PBEsol run on AuPd in R-3m, platinum on the palladium site (PtPd), biaxially strained by +1% in the (0001) plane ({111} in cubic notation), substituted fraction 1/16 finished: length of lattice vector a = 2.846 Å, lattice parameter c = 13.59 Å, mean distance between the dopant and its 12 nearest neighbours = 2.821 Å, ΔV/V (per-atom volumes) = 0.045 %
PBEsol run on Co in Fd-3m, (001)-oriented surface, slab thickness = 7.6 Å (remark: doubtful: it includes the strain energy of another functional's geometry) finished: surface energy = 3.55 J/m2; vs experiment: Co (phase not stated): mean surface energy = 2.282 J/m² (high temperature, printed temperature unit doubtful)
PBE run on ordered Sn1.5Ge1.5N4 in R3, neutral nitrogen vacancy defect (VN) (next to 3 Ge), 28-site supercell (remark: doubtful) finished: net spin magnetic moment per cell = 0.097 Bohr magnetons, largest local magnetic moment (spin contribution) = 0.010 Bohr magnetons
PBEsol run on V2RuCoGe2 in Pmn21, (100) surface, 5.7 Å film finished: average nearest-neighbor distance ⟨dNN⟩ = 2.364 Å, film thickness t from the outermost nuclear positions = 4.951 Å, shortest interatomic contact = 2.280 Å
LDA run on 2H-WS2, two-dimensional structure, 1 monolayer finished: electron affinity χ = 4.00 eV; vs experiment: WS2 (R3m): electron affinity = 3.62 eV (film, 1 layer, inverse photoemission with UPS)
r²SCAN+D3(BJ) run on MoWSSe3 in Pmn2_1, two-dimensional structure, N = 3 layers finished: conduction-band effective mass = 0.45 mₑ
r2SCAN run on AlGaScN3 in P3m1, (11-20)-oriented surface, slab thickness = 9.7 Å finished: theoretical Eg (direct) = 2.308 eV
PBEsol run on GeSi2 in Imm2, (100)-oriented surface, H-terminated 7.8 Å slab finished: ionisation energy = 4.61 eV
rev-vdW-DF2 run on WMoS4 in P-6m2, neutral W vacancy, 24-atom cell finished: theoretical highest occupied to lowest unoccupied eigenvalue gap = 0.000 eV
LDA run on ordered Ta0.5Nb0.5C in P-6m2 finished: density of states within about 0.4 eV of the Fermi energy = 0.423 states/eV per atom
AM05 run on WC-type NbN, neutral oxygen at an interstitial site (O_{i}), 36-site supercell finished: density of states within about 0.4 eV of the Fermi energy = 0.108 states/eV per atom
PBEsol run on AlAuMn2 in Pmmm, (110)-oriented surface, slab thickness = 4.5 Å finished: work function φ = 4.62 eV
r²SCAN+D4 run on InGaN2 in P3m1, neutral In-on-Ga antisite, 36-atom cell, from the pure elements (remark: doubtful: it includes the strain energy of another functional's geometry) finished: defect formation enthalpy ΔHf = 0.83 eV
SevenNet-0 (machine-learned potential) run on Al5Mg in C2/m finished: average volume per atom = 17.4 A^3/atom
PBEsol run on Cs2HfS3 in P21/m (remark: without LO-TO splitting) finished: highest optical phonon frequency at Γ = 350 cm-1
PBEsol run on CoPtFeMn in P4mm, (110)-oriented surface, slab thickness = 6.0 Å finished: average nearest-neighbor distance ⟨dNN⟩ = 2.452 Å, film thickness t from the outermost nuclear positions = 4.264 Å, shortest interatomic contact = 2.300 Å